Simulation summary

According to DFT-LDA, a 2D slab of vanadium(IV) sulfide (VS2) (uniaxially strained by -1.5% along a shortest lattice vector) has a density of states within about 0.2 eV of the Fermi level of 0.943 states/eV per atom and a largest spin moment on one atom of 0.000 μB.
According to GGA-PBEsol, In4P2NSb in R3m (-0.5% biaxial strain in the (0001) plane) has a density of states within about 0.2 eV of the Fermi level of 0.130 states/eV per atom, an energy relative to the unstrained cell of 0.504 meV/atom and a mean in-plane stress, positive in tension of -0.575 GPa.
At the GGA-PBE level, ordered Ba0.5Ca0.5CuSe2 in P4/mmm (cell parameters taken from SrCaCu2Se4) shows a density of states within about 0.2 eV of the Fermi level of 0.328 states/eV per atom.
At the vdW-DF2 level, LaPb2Ru3 in P6/mmm (P = 3 GPa) shows a density of states within about 0.2 eV of the Fermi level of 1.117 states/eV per atom, a spin polarisation near the Fermi level of -4.15 % and a largest spin moment on one atom of 0.057 μB.
According to PBE+D3(BJ), Cu3SbSe4 in R3m (P = 1.5 GPa) has a density of states within about 0.2 eV of the Fermi level of 0.550 states/eV per atom.
At the r²SCAN level, L10 iron platinum in P4/mmm shows a density of states within about 0.2 eV of the Fermi level of 0.571 states/eV per atom, a mean Fermi velocity of 5.830 10⁵ m/s, a spin polarisation near the Fermi level of -50.81 % and a largest spin moment on one atom of 3.194 μB. Experiment gives FePt (P4/mmm) an ordered moment of 2.8 μB (for Fe, by neutron diffraction, on a bulk sample).
According to DFT-LDA, CdS2Sn in P4/mmm has a density of states within about 0.2 eV of the Fermi level of 0.181 states/eV per atom and a mean Fermi velocity of 7.109 10⁵ m/s.
According to r²SCAN, GaSeTeTl in P4mm has a density of states within about 0.2 eV of the Fermi level of 0.364 states/eV per atom and a mean Fermi velocity of 7.053 10⁵ m/s.
According to WC, SrGeCO in P3m1 (on the lattice of SrSnCO) (remark: doubtful) has a density of states within about 0.2 eV of the Fermi level of 0.060 states/eV per atom.
According to GGA-PBE, ordered Zr0.5Ti0.5Pb in Pmma has a density of states within about 0.2 eV of the Fermi level of 0.508 states/eV per atom.
According to GGA-PBEsol, GePt4V in P-6m2 has a density of states within about 0.2 eV of the Fermi level of 0.901 states/eV per atom, a spin polarisation near the Fermi level of 33.73 % and a largest spin moment on one atom of 1.011 μB.
According to r²SCAN, a sheet of Mo4STe7 has a density of states within about 0.2 eV of the Fermi level of 0.245 states/eV per atom.
At the GGA-PBEsol level, Hf4CN3 in Cmmm (on the lattice of Ti4CN3) shows a density of states within about 0.2 eV of the Fermi level of 0.205 states/eV per atom.
According to SCAN, CaNi2Si2 in I4/mmm has a density of states within about 0.2 eV of the Fermi level of 0.535 states/eV per atom.
According to LDA (VWN), WMo in Cmmm has a density of states within about 0.2 eV of the Fermi level of 0.547 states/eV per atom.
According to GGA-PBEsol, BiCu2Ni in Fm-3m has a density of states within about 0.2 eV of the Fermi level of 0.371 states/eV per atom and a mean Fermi velocity of 6.008 10⁵ m/s.
At the GGA-PBE level, a 2D slab of MoO6Te (remark: doubtful) shows a density of states within about 0.2 eV of the Fermi level of 0.194 states/eV per atom.
According to GGA-PBEsol, C4Hf3NZr2 in R3m has a density of states within about 0.2 eV of the Fermi level of 0.161 states/eV per atom.
According to GGA-PBEsol, PdAu2In3 in P3m1 (remark: doubtful) has a density of states within about 0.2 eV of the Fermi level of 0.310 states/eV per atom.
According to MS2, TaVS8 in P422 has a density of states within about 0.2 eV of the Fermi level of 0.307 states/eV per atom.
At the DFT-LDA level, CN4Ti5 in C2/m shows a density of states within about 0.2 eV of the Fermi level of 0.333 states/eV per atom.
At the SCAN level, Au2CuAl in P-6m2 (at 4 GPa) (remark: doubtful) shows a density of states within about 0.2 eV of the Fermi level of 0.216 states/eV per atom.
According to GGA-PBE, In2NSb in R3m (uniaxial strain ∥ [11-20]: +1.5%) has a density of states within about 0.2 eV of the Fermi level of 0.312 states/eV per atom.
According to GGA-PBE, a 2D slab of chromium ditelluride (CrTe2) (uniaxially strained by -1.6% along a shortest lattice vector) has a density of states within about 0.2 eV of the Fermi level of 0.577 states/eV per atom, a spin polarisation near the Fermi level of 66.60 % and a largest spin moment on one atom of 2.688 μB.
At the GGA-PBEsol level, ordered Si1.5Ge0.5C in Imm2 shows a density of states within about 0.2 eV of the Fermi level of 0.134 states/eV per atom.
At the GGA-PBEsol level, Al3CoCu3 in R3m (+2.4% biaxial strain in (0001), no Poisson relaxation) shows a density of states within about 0.2 eV of the Fermi level of 0.500 states/eV per atom, a spin polarisation near the Fermi level of -16.08 %, a largest spin moment on one atom of 0.624 μB, an energy relative to the unstrained cell of 12.62 meV/atom and a mean in-plane stress, positive in tension of 6.448 GPa.
According to WC, CoLa2NbS6 in P4/mmm has a density of states within about 0.2 eV of the Fermi level of 0.618 states/eV per atom and a spin polarisation near the Fermi level of 14.34 %.
According to GGA-PBE, MnNd2O4 in I4/mmm (cell parameters taken from Nd2CuO4) (remark: doubtful) has a density of states within about 0.2 eV of the Fermi level of 0.756 states/eV per atom and a spin polarisation near the Fermi level of 30.84 %.
According to GGA-PBEsol, Al4PtZn in I422 (uniaxial strain ∥ [001]: +1.6%) has a density of states within about 0.2 eV of the Fermi level of 0.352 states/eV per atom.
According to GGA-PBE, HfSi in Cmmm (on the lattice of NbSi) has a density of states within about 0.2 eV of the Fermi level of 0.477 states/eV per atom and a mean Fermi velocity of 5.228 10⁵ m/s.
At the GGA-PBEsol level, HMoZr in Amm2 shows a density of states within about 0.2 eV of the Fermi level of 0.601 states/eV per atom and a mean Fermi velocity of 5.079 10⁵ m/s.
According to SCAN, WTiO4 in I-4m2 (-1% biaxial strain in the (001) plane) has a density of states within about 0.2 eV of the Fermi level of 0.293 states/eV per atom.